Computed values

GaS (gallium(II) sulfide) (P63mc, #186), lattice fixed to that of GaSe; PBE+D4; theoretical band gap 0.8 eV; vs experimental value: unstrained GaS (beta polytype, hexagonal, P63/mmc): band gap = 2.59 eV (77 K)
Mg2SeTe3Zn2 (Pmm2, #25), +5.4% [001]/[010] shear strain; PBE0@PBE; theoretical lowest direct bandgap 2.724 eV
CdPb6Se8Zn (P2/m, #10); GLLB-SC; hole effective mass mh* harmonically averaged over directions 0.256 mₑ
LaScAl2O6 (P4/mmm), at 20 GPa; PET-MAD-S 1.6 (machine-learned potential); volume 9 Å³ per atom
GaHgInSe4 (Aem2, #39); PBE0@PBE; theoretical band gap 1.8 eV
ordered RuGe0.25Si0.75 (R3, #146); PBE (remark: without LO-TO splitting); highest Γ-point phonon frequency 424 cm^-1
clausthalite (lead selenide); HSE06; theoretical band gap 0.8 eV; vs experimental value: band gap = 0.26 eV (295 K, optical absorption edge)
Pd2Si4W3 (C2/m, #12); PBEsol; volume 14 Å³ per atom
LuNbO4 (lutetium niobate) (Cmmm, #65); r2SCAN; electron band mass 0.89 mₑ
diamond cubic silicon; GW (G0W0 from PBE); theoretical lowest direct bandgap 3.215 eV; vs experimental value: smallest direct gap = 3.4 eV (300 K)
MgSiP2 (R-3m); PET-MAD-S 1.6 (machine-learned potential); volume 17 Å³ per atom; vs experimental value: MgSiP2 (I-42d): volume = 20.65 Å³/atom (diffraction)
Cl8Ge3 (P21/c, #14), -0.8% strain applied along the [010] axis; HSE06@PBE; theoretical band gap 2.5 eV
Ga2InN3 (P-3m1, #164), -1% strain applied along the [11-20] axis; PBE; cell parameter a 3.129 Å; unit-cell edge length c 7.700 Å; volumetric mass density 7.594 g cm⁻³; ⟨dNN⟩ 2.171 Å; minimum distance from In to its nearest neighbors 2.305 Å; maximum first-shell bond length around indium 2.306 Å
CaSe4Y2 (Fd-3m, #227); MACE-MPA-0 (machine-learned potential); polycrystalline longitudinal sound velocity 3.637 km s⁻¹; transverse acoustic velocity vT in polycrystalline form 1.382 km s⁻¹; Debye characteristic temperature from elastic data 147.9 K
GeHf2O8Ti (Cm, #8), +1% biaxial (001) strain at constant perpendicular cell length; r2SCAN; ⟨dNN⟩ 1.905 Å; minimum distance from O to its nearest neighbors 1.747 Å; maximum first-shell bond length around oxygen 2.259 Å
Au2InNi2 (P3m1, #156); PET-OMat-S (machine-learned potential); C11 127.8 GPa; C12 113.3 GPa; C13 88.04 GPa; C33 150.1 GPa; C44 -9.46 GPa
ReTe4W, free-standing 2D crystal; MACE-MPA-0 (machine-learned potential); formation energy from the elements 0.0 eV/atom
CoCl2 (cobalt chloride), free-standing 2D crystal; RPBE; lowest zone-center optical phonon frequency (negative if imaginary) 142.8 cm^-1
ordered Ga0.625Al0.375N (Cm, #8), +2% strain applied along the [001] axis; PET-OMat-S (machine-learned potential); volume 11 Å³ per atom
YTaO4 (yttrium tantalate) (P-4m2, #115), external pressure of 7.5 GPa; PET-OMAD-S (machine-learned potential); volume 11 Å³ per atom; vs experimental value: YTaO4 (P2/c) at ambient pressure: volume = 12.25 Å³/atom (diffraction)
2H-SiC (P63mc), started as wurtzite; PET-OMat-S (machine-learned potential); energy difference ΔE with respect to the P3m1 phase 4.97 meV atom⁻¹
ZrS2 (zirconium disulfide) (P42/nmc, #137); LDA (remark: doubtful); mean clamped-ion dielectric constant 15.91; vs experimental value: ZrS2 (CdI2 type, P-3m1): electronic permittivity = 9.23 (in the basal plane, 298 K, infrared reflectance)
LuScAl2O6 (Imm2), on the lattice of LaScAl2O6; PBEsol; ⟨dNN⟩ 1.970 Å; Lu-site bond length averaged over the 5 nearest neighbours 2.261 Å
CdHgSnS4 (I-4); PET-OMat-S (machine-learned potential); lowest zone-center optical phonon frequency (negative if imaginary) 45.53 cm^-1
NaAuCl2 (P4/mmm); r2SCAN; formation energy from the elements -1.0 eV/atom
ordered Ge0.2Si0.8C (R3m, #160); optB88-vdW (remark: doubtful: it includes the strain energy of another functional's geometry); formation energy from the elements -0.2 eV/atom
CuNi3 (R-3m, #166); BLYP; DOS near EF (about ±0.2 eV) 1.393 states/eV per atom; average Fermi velocity 2.458 10⁵ m/s; spin polarization P close to the Fermi level -72.79 %; largest on-site spin moment 0.626 μ_B
Zn4SSe2Te (P3m1); PBE (remark: doubtful: it includes the strain energy of another functional's geometry); formation energy from the elements -0.6 eV/atom
CSi15 (Amm2, #38); PBEsol; volumetric mass density 2.413 g cm⁻³; ⟨dNN⟩ 2.245 Å; cell parameter a 3.752 Å; cell parameter along the b axis 7.528 Å; unit-cell edge length c 21.12 Å; C-site bond length averaged over the 4 nearest neighbours 2.039 Å
HfMoN4Zr2 (Pmm2, #25); r2SCAN; volumetric mass density 9.267 g cm⁻³; ⟨dNN⟩ 2.208 Å; cell parameter a 3.189 Å; cell parameter along the b axis 4.521 Å; unit-cell edge length c 6.376 Å; Mo-site bond length averaged over the 6 nearest neighbours 2.271 Å
CaF2 (calcium fluoride) (P42/mnm, #136); HSEsol; theoretical lowest direct bandgap 8.945 eV; vs experimental value: CaF2 (fluorite, Fm-3m): smallest direct gap = 11.7 eV (single crystal, Γ15-Γ1 interband transition, above exciton peak, reflection spectra)
ordered Sn0.25Si0.75O2 (C2/m, #12); r2SCAN; volume 9 Å³ per atom